{"formula": "wurtzite-kesterite CZSiS", "case": "-0.5% uniaxial deformation along [100]", "xc": "DFT (r2SCAN)", "V/N [Å³/atom]": 17.9, "expt.": "unstrained Cu2ZnSiS4 (Pmn21): volume 18.26 Å³/atom (296 K, diffraction)"}
{"formula": "Zr3Au2In", "sg": "P4/mmm", "xc": "PET-MAD-S 1.6 (machine-learned potential)", "V/N [Å³/atom]": 20.4}
{"formula": "ZnNi8", "sg": "#139", "case": "+1% uniaxial deformation along [110]", "xc": "DFT-PBEsol", "V/N [Å³/atom]": 10.6}
{"formula": "triclinic magnesium pyrovanadate", "case": "-3% equibiaxial strain in (001)", "xc": "PET-OMAD-S (machine-learned potential)", "V/N [Å³/atom]": 11.8, "expt.": "unstrained Mg2V2O7 (P-1): volume 12.13 Å³/atom (diffraction)"}
{"formula": "Mg5Cd2S7", "sg": "#160", "xc": "PET-OMat-S (machine-learned potential)", "V/N [Å³/atom]": 24.0}
{"formula": "KLiCrO4", "sg": "I-4", "case": "+2% biaxial strain in the (001) plane", "xc": "DFT (r2SCAN)", "V/N [Å³/atom]": 17.6, "expt.": "unstrained KLiCrO4 (Pna21): volume 15.01 Å³/atom (diffraction)"}
{"formula": "ReMoTa2", "sg": "#225", "xc": "MACE-MPA-0 (machine-learned potential)", "V/N [Å³/atom]": 16.7}
{"formula": "CSi7", "sg": "#115", "xc": "DFT (r2SCAN)", "V/N [Å³/atom]": 17.4}
{"formula": "In3KSb2Te2", "sg": "#115", "xc": "DFT-PBEsol", "V/N [Å³/atom]": 38.9}
{"formula": "La2Zr2O7", "sg": "Fd-3m", "case": "+2.4% biaxial strain in the (111) plane", "xc": "DFT-PBEsol", "V/N [Å³/atom]": 14.5, "expt.": "unstrained La2Zr2O7 (Fd-3m): volume 14.26 Å³/atom (diffraction)"}
{"formula": "PbSrZr2O6", "sg": "P4/mmm", "case": "at 6 GPa", "xc": "DFT (r2SCAN)", "V/N [Å³/atom]": 13.9}
{"formula": "InRhTa4", "sg": "#97", "xc": "DFT (r2SCAN)", "V/N [Å³/atom]": 18.1}
{"formula": "CIn4Cl6O", "sg": "#160", "case": "at 1 GPa", "xc": "PET-OMAD-S+D3(BJ) (machine-learned potential)", "V/N [Å³/atom]": 23.9}
{"formula": "VNbN2", "sg": "#44", "xc": "DFT (r2SCAN)", "V/N [Å³/atom]": 9.8}
{"formula": "Ga4Co5Mn", "sg": "#123", "xc": "HSEsol", "remark": "doubtful", "V/N [Å³/atom]": 11.7}
{"formula": "Al16RhCuRu6", "sg": "#12", "case": "+2% equibiaxial strain in (001)", "xc": "DFT-PBEsol", "V/N [Å³/atom]": 14.1}
{"formula": "Bi7Ga5In2", "sg": "#160", "xc": "DFT-PBEsol", "V/N [Å³/atom]": 33.5}
{"formula": "ordered SrPt2Ga1.5Al0.5", "sg": "#115", "case": "+2% uniaxial deformation along [001]", "xc": "DFT-PBEsol", "V/N [Å³/atom]": 19.2}
{"formula": "4H-germanium", "xc": "optB88-vdW", "V/N [Å³/atom]": 24.2, "expt.": "Ge (Fd-3m): volume 22.64 Å³/atom (298 K, diffraction)"}
{"formula": "ScBa2Se4", "sg": "#139", "xc": "DFT-PBEsol", "V/N [Å³/atom]": 29.9}
{"formula": "ordered RbSr0.5Ca0.5As0.5P0.5", "sg": "#6", "case": "+1.5% uniaxial deformation along [100]", "xc": "hybrid DFT (HSE06)", "V/N [Å³/atom]": 36.6}
{"formula": "AgNa2RbO2", "sg": "#139", "xc": "MS0", "V/N [Å³/atom]": 18.2}
{"formula": "Mg3HfTi2Ag6", "sg": "Cmmm", "xc": "DFT (r2SCAN)", "V/N [Å³/atom]": 18.0}
{"formula": "Ca2GeF8", "sg": "#12", "xc": "PET-MAD-S 1.6 (machine-learned potential)", "V/N [Å³/atom]": 12.9}
{"formula": "LaIn2BiSe4", "sg": "P2/m", "case": "-2.4% biaxial strain in the (010) plane", "xc": "DFT (r2SCAN)", "V/N [Å³/atom]": 29.6}
{"formula": "CrV3C4", "sg": "#123", "xc": "DFT (r2SCAN)", "V/N [Å³/atom]": 8.8}
{"formula": "Sc4CoZnAlGa", "sg": "R3m", "xc": "DFT (r2SCAN)", "V/N [Å³/atom]": 18.2}
{"formula": "Al3CuLiNiZr3", "sg": "#190", "case": "at 12 GPa", "xc": "vdW-DF2", "V/N [Å³/atom]": 15.8}
{"formula": "ordered MoReS3.5Se0.5", "sg": "#156", "case": "at 1 GPa", "xc": "HSE06+D3(BJ)", "V/N [Å³/atom]": 16.6}
{"formula": "SnIn4Au3", "sg": "#99", "xc": "DFT (r2SCAN)", "V/N [Å³/atom]": 22.6}
{"formula": "CrRuP2", "sg": "#26", "xc": "DFT (r2SCAN)", "V/N [Å³/atom]": 12.7}
{"formula": "Zr3CuN", "sg": "Cmcm", "xc": "DFT-PBEsol", "V/N [Å³/atom]": 16.1}